As measured, NiHg (P4/mmm) has a volume of 13.99 Å³/atom (diffraction).
Task: estimate the DFT-PBE result for NiHg (Pm-3m) (compare: mixture).
Answer: volume in PBE 15.61 Å³ per atom and formation energy in PBE 0.203 eV per atom